Compound; Symmetry; System; Method; Remark; Result; experimental value
B35 iron germanide; -; -; PBEsol+DMFT; -; "largest lasting moment of a d shell in the paramagnet 1.189 μB; largest instantaneous moment of a d shell 2.014 μB; mass enhancement of the quasiparticles 2.911"; -
Y2Pd2In; P4/mbm; on the lattice of Np2Pd2In; CHGNet 0.3.0 (machine-learned potential); doubtful: it relaxed to a cell whose proportions differ from the given one's by over 8%; bulk modulus 75 GPa; -
InGaPAs; Pmm2; +1.6% biaxial strain in the (001) plane; M08-SO; -; computed band gap 2.60 eV; -
Cu3AgCd2Si2S8; C2; -; OFR2; doubtful: it includes the strain energy of another functional's geometry; formation energy -0.56 eV/atom; -
CaMg3Hf4Co6; Pm; -; HSE06; -; computed band gap 0.00 eV; -
CaPdPO₆; P312; -2.4% biaxial strain in the (0001) plane; PBEsol; -; "energy relative to the unstrained cell 14.64 meV/atom; mean in-plane stress, positive in tension -8.736 GPa"; -
TaCo₂Al; Fm3̄m; +1% biaxial strain in the (001) plane; PBEsol+DMFT; -; "largest lasting moment of a d shell in the paramagnet 0.492 μB; largest instantaneous moment of a d shell 1.457 μB; mass enhancement of the quasiparticles 1.880"; -
CaZnCdSeO₆; R3; -; HSE06; -; "density 5.641 g/cm³; mean distance to the nearest neighbour 1.908 Å; lattice constant a 5.459 Å; lattice constant c 13.44 Å; mean distance from the Se site to its 6 nearest neighbours 1.798 Å"; -
Pd₂AuTe₆; P3̄1m; P-31m order with 33% unlike pairs; SevenNet-l3i5 (machine-learned potential); -; energy relative to the P-31m order with 67% unlike pairs 2.535 meV/atom; -
In₆AlGaPtO₈; F4̄3m; -; LDA; -; computed smallest direct gap 0.812 eV; -
AuPd₃; Cmmm; -; r²SCAN; -; "density of states within about 0.2 eV of the Fermi level 1.407 states/eV per atom; mean Fermi velocity 2.767 10⁵ m/s; shear modulus (Hill average) 37.56 GPa; Young's modulus (Hill average) 105.2 GPa; Poisson's ratio (Hill average) 0.401; longitudinal speed of sound in a polycrystal 4.054 km/s"; -
W₂S₂SeTe; P3m1; -3% biaxial strain in the (0001) plane, other dimensions held; PBE0@PBE; -; computed band gap 1.83 eV; -
Ca3WO6; P21/c; -1.2% uniaxial strain along [100]; PBEsol; -; "median energy of the optical transitions 7.622 eV; energy relative to the unstrained cell 1.034 meV/atom; uniaxial stress, positive in tension -1.966 GPa"; -
Ga₆AlN₃As₄; Imm2; +3.38% shear strain between [010] and [001]; PBEsol; -; "energy relative to the unstrained cell 3.699 meV/atom; shear stress 2.043 GPa"; -
Sc2SbO2; I4/mmm; -; HSE06; -; computed band gap 0.00 eV; -
C₂I₄O₂Pt₂; C2/c; -; rVV10; doubtful; hole mass (harmonic mean over directions) 1.997 m_e; -
BaMnAs; P4/nmm; -; r2SCAN+D3(BJ); -; "density of states within about 0.2 eV of the Fermi level 0.657 states/eV per atom; spin polarisation near the Fermi level -0.51 %; largest spin moment on one atom 3.114 μB"; -
FeTlAl; I4mm; -; HSE06; -; "density of states within about 0.2 eV of the Fermi level 0.283 states/eV per atom; spin polarisation near the Fermi level 15.11 %; largest spin moment on one atom 2.722 μB"; -
Ti4NiRh; P4/mmm; -; r²SCAN; -; density of states within about 0.2 eV of the Fermi level 0.649 states/eV per atom; -
C₅H₁₀N₁₀O₂; P1̄; at 0.5 GPa; LDA; doubtful; mean electron effective mass 5.90 m_e; -
KLiCdS₂; C2/m; -; SevenNet-0 (machine-learned potential); -; formation energy -1.05 eV/atom; -
Cs₂AuH₅; I4mm; -; TASK; -; computed band gap 2.63 eV; -
Lu₂ZnSi₂; Immm; -; HSE06; -; "density of states within about 0.2 eV of the Fermi level 0.467 states/eV per atom; shear modulus (Hill average) 64.48 GPa; Young's modulus (Hill average) 156.9 GPa; Poisson's ratio (Hill average) 0.216; longitudinal speed of sound in a polycrystal 4.676 km/s; transverse speed of sound in a polycrystal 2.813 km/s"; -
Zr2VAl3; R-3m; spins ferromagnetic; WC; doubtful: it includes the strain energy of another functional's geometry; formation energy -0.41 eV/atom; -
ScTiPbN; P6̄m2; -; LDA; doubtful: it includes the strain energy of another functional's geometry; energy relative to the P-3m1 order with 0% unlike pairs 11.76 meV/atom; -
Ga2B4As3Sb3; P3m1; -; HSE06; -; computed band gap 0.93 eV; -
silver tricyanomethanide; Ima2; -; r2SCAN+D3(BJ); doubtful; hole mass (harmonic mean over directions) 2.084 m_e; -
manganese aluminum; P4/mmm; +3% uniaxial strain along [110]; BLYP; -; "density of states within about 0.2 eV of the Fermi level 0.552 states/eV per atom; mean Fermi velocity 4.502 10⁵ m/s; spin polarisation near the Fermi level -42.48 %; largest spin moment on one atom 2.198 μB"; unstrained MnAl (τ, P4/mmm): ordered moment = 1.94 μB (for Mn)
C₁₉H₁₄F₆N₂; P1̄; at 0.5 GPa; rVV10; -; volume 9.6 Å³/atom; C19H14F6N2 (P-1) at ambient pressure: volume = 10.38 Å³/atom (90 K, diffraction)
Ga3Al5As8; Cm; +1.5% uniaxial strain along [001]; r²SCAN; -; longest distance from Al to its first shell of neighbours 2.474 Å; -
Pb₃Cd₃S₂Te₄; P4mm; -; r²SCAN; -; volume 29.4 Å³/atom; -
Cd₃HgS₂Se₂; R3m; -; PBEsol; without LO-TO splitting; highest zone-center phonon frequency 285 cm-1; -